sphalerite (zinc sulfide), P = 9 GPa by CHGNet 0.3.0 (machine-learned potential) -> V/N 18 Å³/atom; vs lab value: ZnS (F-43m) at ambient pressure: volume = 20.51 Å³/atom (diffraction)
B2 YZn by r2SCAN meta-GGA -> near-Fermi-level density of states (DOS, window half-width ≈ 0.2 eV) 0.901 states/eV per atom, average Fermi velocity 3.792 10⁵ m/s, direction-averaged Drude plasma frequency 4.561 eV, mean ρ0 × λ over crystal directions 10.76 10⁻¹⁶ Ω m²
ZnSiN2 (zinc silicon nitride) (R-3m), (11-20) plane strained biaxially by +2%, remaining dimensions unchanged by DFT (PBEsol) -> calculated VBM–CBM gap 2.0 eV
ScAlN2 (P-4m2) by SevenNet-l3i5 (machine-learned potential) -> V/N 13 Å³/atom
NbRu2Al (P4/mmm) by DFT (PBEsol) -> mean ρ0 × λ over crystal directions 27.91 10⁻¹⁶ Ω m², in-plane ρ0 × λ (⊥ c) 36.99 10⁻¹⁶ Ω m², ρλ figure of merit for c-axis transport 18.72 10⁻¹⁶ Ω m², Voigt-Reuss-Hill Poisson ratio ν_VRH 0.287, longitudinal wave speed cL in a polycrystal 6.629 km/s, S-wave velocity of the polycrystalline material 3.624 km/s
NbVC2 (P3m1), with the lattice vectors of NbSiC2 by DFT (PBE) -> near-Fermi-level density of states (DOS, window half-width ≈ 0.2 eV) 0.785 states/eV per atom, average Fermi velocity 3.378 10⁵ m/s
half-Heusler LiInGe (F-43m) by vdW-DF-cx -> formation enthalpy -0.3 eV atom⁻¹
B1 calcium sulfide, -1.2% uniaxial deformation along [001] by HSE06@PBE -> calculated lowest direct bandgap 4.368 eV; vs lab value: unstrained CaS (NaCl type, Fm-3m): smallest direct gap = 5.34 eV (single crystal, 2 K, direct gap at X point)